Cr8Hf7RuF48 (P-1)
functional: r²SCAN+U
volumetric mass density: 4.76 g cm⁻³
decomposition energy ΔE_d (compound minus competing phases): 114 meV/atom
electronic density of states at the Fermi level N(E_F): 0.24 per eV per atom

D024 ZrPd3 (P6_3/mmc)
functional: r²SCAN
mean atomic volume: 16.0 Å³/atom
observed: volume 15.74 Å³/atom (diffraction)

V11Al4 (P4_2/mnm)
functional: r²SCAN
volumetric mass density: 5.30 g cm⁻³
decomposition energy ΔE_d (compound minus competing phases): 117 meV/atom
atomisation energy per atom: 4.55 eV atom⁻¹
electronic density of states at the Fermi level N(E_F): 0.82 per eV per atom

SiTe (Cmc21)
functional: the RPA on parting layers (on PBEsol's orbitals, with r²SCAN+rVV10's spacing and relaxation)
E_exf (RPA): 17.5 meV/Å^2

TlBO3 (R-3c)
functional: r²SCAN+rVV10
magnetic moment: 0.00 Bohr magnetons per atom

BeCdGe2As4 (I-4), Vac_Cd (q = 0)
functional: r²SCAN
M_tot(with vacancy) − M_tot(pristine): 0.00 Bohr magnetons

Ca5Sb2Te2 (C2/m)
functional: r²SCAN
shear modulus: 16 GPa
modulus of elasticity in tension: 41 GPa

Cd3ZnTe4 (I-42m)
functional: the study of doping limits (r²SCAN+rVV10, against HSE06's band edges)
n-type Fermi-level limit below E_C: -0.09 eV
E_F − E_V at the p-type doping limit: -0.34 eV

Co5Al6 (Immm)
functional: r²SCAN
mean atomic volume: 12.2 Å³/atom

Ti2Ge (I4/mcm), (312) facet
functional: r²SCAN
E_vac − E_F: 3.96 eV

Ca2ScTaO6 (P21/c)
functional: GGA-PBEsol
magnetic moment: 0.00 Bohr magnetons per atom

BaPtGe3 (I4mm), (112) surface
functional: r²SCAN
specific surface energy: 0.77 J/m²

L21 Ru2NbAl, (211) facet
functional: r²SCAN+rVV10
E_vac − E_F: 4.13 eV

SnMoO4 (Cmmm)
functional: r²SCAN
formation energy: -1.90 eV atom⁻¹

Y5BiTe5 (C2/m)
functional: r²SCAN+rVV10
formation energy: -1.57 eV atom⁻¹

Bi4MgTe7 (P-3m1)
functional: evGW0
theoretical band-gap energy: 0.90 eV

Bi8Ge7MoTe20 (Cm)
functional: r²SCAN+rVV10
volumetric mass density: 7.19 g cm⁻³
decomposition energy ΔE_d (compound minus competing phases): 81 meV/atom
atomisation energy per atom: 3.04 eV atom⁻¹
electronic density of states at the Fermi level N(E_F): 0.30 per eV per atom

AlTi7N8 (Fm-3m)
functional: GGA-PBEsol
magnetic moment: 0.00 Bohr magnetons per atom

TlSe-type InGaTe2 (I4/mcm)
functional: r²SCAN+rVV10
mean atomic volume: 29.8 Å³/atom

KGd(CO3)2 (Pmc2_1)
functional: HSE
theoretical band-gap energy: 5.53 eV

Sc2TiN3 (I4/mmm)
functional: r²SCAN
elongation of the equilibrium morphology: 1
flatness of the equilibrium crystal shape: 1.02
average surface energy of the equilibrium crystal shape: 1.307 J/m²
formation energy ΔE_f for a 5 nm crystallite: -1.953 eV atom⁻¹
degree of sphericity of the equilibrium crystal habit: 0.81

In2AlP3 (Imm2)
functional: HSE
theoretical band-gap energy: 2.15 eV

Mn15Ni16Pd (Fm-3m)
functional: r²SCAN
mean atomic volume: 12.4 Å³/atom

Cu2HfGa (P6_3/mmc), (20-21) facet
functional: r²SCAN
specific surface energy: 2.10 J/m²